According to GGA-PBEsol, a (0001) film of Au2Ag3 (about 12 Å thick ({111} on the underlying cubic axes)) has a density of states within about 0.2 eV of the Fermi level of 0.281 states/eV per atom.
At the GGA-PBEsol level, ScZrIrCo [F-43m] shows a calculated band gap of 0.0 eV.
At the GGA-PBEsol level, a Ca substitutional on Mg (Ca_{Mg}) (site 3 of 3) in Mg3Hg2ZnTe6 [P3m1] (sublattice concentration 1/9) shows a calculated widest gap near the Fermi level of 0.217 eV and a calculated gap between filled and empty levels of 0.217 eV.
At the HISS+SOC level, HgPH3 [P21/m] shows a calculated smallest direct gap of 2.453 eV and a median energy of the optical transitions of 4.740 eV.
At the r²SCAN level, a neutral Sn antisite on the Sr site (Sn_{Sr}) in Sr2HfSnO6 [P21/c] (cell size N_atoms = 40) shows a mean outward shift of the defect site's first shell of neighbours of 0.086 Å and a largest shift of a host atom of 0.226 Å.
According to LDA, the Ge5Si4C(11-20) surface [R3m] (3.8 Å thick film) has an electron affinity of 4.6 eV.
At the optB88-vdW level, the LaYGa2(110) surface [P4/mmm] (10.2 Å thick film) (remark: doubtful: it includes the strain energy of another functional's geometry) shows a surface energy of 1.1 J/m2.
At the vdW-DF2 level, the (100) surface of CaMgCu [Pbcm] (5.7 Å film) shows a density of states within about 0.2 eV of the Fermi level of 0.701 states/eV per atom.
At the PET-OMAD-S (machine-learned potential) level, In4Al2P3SbAs2 [R3] shows a volume of 26 Å³/atom.
According to PBEsol+DMFT, the LaFe2Si(11-20) surface [R3m] (3.9 Å thick film) has a calculated band gap of 0.0 eV.
At the r²SCAN level, the neutral Co self-interstitial (Co_{i}) in LaCoNi [P-6m2] (cell size N_atoms = 24) shows a spin polarisation near the Fermi level of -36.37 %, a net spin moment of the cell of 12.5 μB and a largest spin moment on one atom of 1.627 μB.
At the HSE06 level, a 2D sheet of InPbClI2 [Cmcm] (1L) shows an ionization energy of 5.9 eV.
Experimentally, Ca3SnO (Pm-3m) has a volume of 22.59 Å³/atom (diffraction). According to rMS-RPBEl, antiperovskite Ca3SnO has a volume of 24 Å³/atom.
According to r²SCAN, TaPdZn2 [P4/mmm] has a lattice constant a of 2.908 Å, a lattice constant c of 7.018 Å, a density of 11.70 g/cm³, a mean distance to the nearest neighbour of 2.660 Å and a shortest distance between two atoms of 2.616 Å.
At the GGA-PBEsol level, H substituting for O in delafossite YCuO2 [R-3m] (1 in 14) (remark: doubtful) shows a net spin moment of the cell of 0.323 μB and a largest spin moment on one atom of 0.007 μB.
According to LDA, Ga3AlSb2As2 [Amm2] (remark: doubtful: it includes the strain energy of another functional's geometry) has a formation energy of -0.2 eV/atom.
At the HSEsol level, the CsK2CdF5(010) surface [Immm] (9.6 Å thick film) shows a calculated smallest direct gap of 5.170 eV.
In the lab, undoped Sb2SeTe2 (R-3m) shows a band gap of 0.34 eV (296 K, optical transmission). At the HSE06 level, a neutral Sb antisite on the Se site (Sb_{Se}) in Sb2SeTe2 [Pnma] (cell size N_atoms = 40) (remark: doubtful) shows a calculated widest gap near the Fermi level of 0.471 eV, a calculated gap between filled and empty levels of 0.471 eV and a net spin moment of the cell of 1 μB.
According to HSEsol, the OsTe2(010) surface [Pnnm] (12.8 Å thick film) has a calculated band gap of 0.2 eV.
According to LDA, a Si substitutional on Ga (Si_{Ga}) (site 1 of 2) in ordered Ga0.75Al0.25P [C2221] (sublattice concentration 1/12) (remark: doubtful: it includes the strain energy of another functional's geometry) has a substitution energy of 1.3 eV.
According to r²SCAN, a Co substitutional on Mn (Co_{Mn}) in Sc2MnRh5B2 [P4/mbm] (sublattice concentration 1/4) (remark: not the ground state) has a lattice constant a of 9.303 Å, a lattice constant c of 3.053 Å, a mean distance from the doped site to its 8 nearest neighbours of 2.592 Å and a change in volume per atom of -0.363 %.
According to GGA-PBEsol, Hf12Ir3Pt [Fm-3] has a formation energy of -0.5 eV/atom.
According to r2SCAN+SOC, the YCu2Ga2(100) surface [P4/nmm] (4.0 Å thick film) has a work function of 4.1 eV.
Experimentally, NbMoN (P4/nmm) has a = 3.095, c = 7.799 Å. According to r²SCAN, NbMoN [P4/nmm] has a lattice constant a of 3.091 Å and a lattice constant c of 7.797 Å.
According to GGA-PBEsol, a neutral Mg antisite on the In site (Mg_{In}) (site 1 of 2) in Mg7In4Sn [P-3m1] (cell size N_atoms = 48) has a density of states within about 0.4 eV of the Fermi level of 0.347 states/eV per atom.
At the GGA-PBEsol level, the CsRbHCl(11-20) surface [R3m] (6.8 Å thick film) shows a surface energy of 0.2 J/m2.
At the BLYP level, Ti4VO8 [C2/m] shows a density of states within about 0.4 eV of the Fermi level of 0.461 states/eV per atom, a spin polarisation near the Fermi level of 24.87 % and a largest spin moment on one atom of 1.460 μB.
According to r2SCAN+D3(BJ), a P substitutional on Se (P_{Se}) (site 3 of 3) in TiMo3S5Se3 [P3m1] (sublattice concentration 1/9) has a lattice constant a of 3.257 Å, a lattice constant c of 24.73 Å, a mean distance from the doped site to its 3 nearest neighbours of 2.411 Å and a change in volume per atom of -0.883 %.
In the lab, undoped ZnSe0.5Te0.5 (alloy, F-43m) shows a band gap of 2.3 eV. According to HSE06, a neutral Te vacancy defect (Vac_{Te}) (site 1 of 3) in ordered ZnSe0.5Te0.5 [Cm] (cell size N_atoms = 36) has a calculated widest gap near the Fermi level of 1.882 eV and a calculated gap between filled and empty levels of 1.882 eV.
At the vdW-DF2 level, the Ag2PdSnF8(110) surface [P-1] (7.5 Å thick film) shows a calculated band gap of 1.1 eV.
At the rev-vdW-DF2 level, Si substituting for P in SrGe2P2 [R-3m] (1 in 14) shows a density of states within about 0.4 eV of the Fermi level of 0.113 states/eV per atom.
At the HSE06 level, Al4Si [I4/m] (remark: doubtful: it includes the strain energy of another functional's geometry) shows a formation energy of 0.1 eV/atom.